Calculated properties

Crystal, Space group, Case, Theory, Remark, Result, expt.
L12 FePd₃, -, -, AM05, -, E_f -0.08 eV/atom, formation enthalpy -63.99 kJ/mol (high-temperature direct synthesis calorimetry)
Nd₂Te₃, Pnma, -, vdW-DF3-opt2, -, average volume per atom 32.0 Å³ per atom, "volume 31.72 Å³/atom (153 K, diffraction)"
YAu₂, I4/mmm, -, MS2, -, cell parameter a 3.690 Å; c lattice constant 8.979 Å, "a = 3.691, c = 8.959 Å (MoSi2 type)"
Ba₃Dy₂P₄S₁₆, Pbcn, -, vdW-DF2, -, average volume per atom 27.0 Å³ per atom, "volume 24.72 Å³/atom (293 K, diffraction)"
Heusler Co₂MnGe, -, at the r²SCAN equilibrium geometry, RPA, from ferromagnetic hcp Co and α-Mn, E_f -0.22 eV/atom, "formation enthalpy -126.4 kJ/mol (powder, 298 K, high-temperature direct synthesis calorimetry)"
wolframite-type InTaO₄, -, -, LDA, -, average volume per atom 11.8 Å³ per atom, volume 11.98 Å³/atom (diffraction)
B4C, Cm, -, r²SCAN, "in the model cell's axes, which needn't be the real crystal's", second-order elastic constant C11 523 GPa; second-order elastic constant C12 95.5 GPa; second-order elastic constant C13 91.3 GPa; second-order elastic constant C44 217 GPa, -
D03 Fe3Ga, Fm-3m, -, MS2, -, E_f -0.08 eV/atom, -
Mo₅Ge₃, P6₃/mcm, -, B3LYP, -, spin moment per Mo atom 0.50 Bohr magnetons, -
Tl₃VS₄, I4̄3m, -, r²SCAN+rVV10, -, average volume per atom 26.4 Å³ per atom, volume 26.41 Å³/atom (diffraction)
ScSI, Pmmn, -, r²SCAN+rVV10, -, cell parameter a 3.901 Å; b-axis length 5.070 Å; c lattice constant 8.939 Å, -
triclinic CuWO₄, -, -, r²SCAN+D4, -, spin moment per Cu atom 0.68 Bohr magnetons, "ordered moment 0.67 μB (triclinic cuproscheelite, for Cu)"